DFT results

wurtz-kesterite Ag2ZnSiS4 by PBEsol+D3(BJ) -> volume 19.6 Å3/atom
Nb2Al3 (P4/m) by r2SCAN-L -> volume 16.3 Å3/atom
ordered Si0.5Ge0.5 (P-6m2), (0001) biaxial strain, ε = -0.5% by OFR2 -> volume 20.9 Å3/atom
hexagonal CdS, ε_[1-100] = -0.75%, uniaxial by r2SCAN meta-GGA -> volume 25.3 Å3/atom; vs measured: unstrained CdS (P63mc): volume = 25.12 Å³/atom (diffraction)
CsN2 (I4/mmm) by HSE06 hybrid DFT -> volume 26.6 Å3/atom
CrRh4 (I4/m) by r2SCAN meta-GGA -> volume 13.6 Å3/atom
Be4Te3Se (Amm2), +2% biaxial strain in the (010) plane by HISS -> volume 22.4 Å3/atom
SrLa2O2F4 (I4/mmm) by BLYP -> volume 15.8 Å3/atom
In7P6Sb (R3m) by r2SCAN+D4 -> volume 26.7 Å3/atom
LiHg2TlS4 (I-42m) by optB88-vdW -> volume 25.8 Å3/atom
Ra2AuInO4 (P4/mmm) by HSE06 hybrid DFT -> volume 19.0 Å3/atom
SnGe (F-43m), -1.5% biaxial strain in the (110) plane by DFT-LDA -> volume 27.1 Å3/atom
Sn2TiS3Se3 (P3m1), external pressure of 2 GPa by optB88-vdW -> volume 22.9 Å3/atom
Rb6Cl2IBr3 (C2) by MACE-MPA-0 (machine-learned potential) -> volume 42.2 Å3/atom
rock-salt CaTe, (001) biaxial strain, ε = -1.2% by PBEsol+D3(BJ) -> volume 29.1 Å3/atom; vs measured: unstrained CaTe (Fm-3m): volume = 31.93 Å³/atom (diffraction)
LuScV2O8 (I-4m2) by HISS -> volume 12.1 Å3/atom
Rh3Zn (P63/mmc) by r2SCAN+SOC -> volume 13.7 Å3/atom
RhNi (P4/mmm) by MACE-MPA-0 (machine-learned potential) -> volume 12.7 Å3/atom
BaCuBSe3 (C2/m), at 4 GPa by HSE06 hybrid DFT -> volume 22.5 Å3/atom
Ca2Mg2AsTe2Cl (Imm2) by HSE06 hybrid DFT -> volume 27.3 Å3/atom
Sn3Ge2CPb2 (R3m) by DFT-LDA -> volume 26.7 Å3/atom
LiLuTe2 (R-3m) by PET-MAD-S 1.6 (machine-learned potential) -> volume 27.3 Å3/atom
Ag2LuBiTe4 (P2/m) by r2SCAN meta-GGA -> volume 29.1 Å3/atom
PtAs2 (C2/c) by DFT (PBEsol) -> volume 19.6 Å3/atom; vs measured: PtAs2 (Pa-3): volume = 17.70 Å³/atom (diffraction)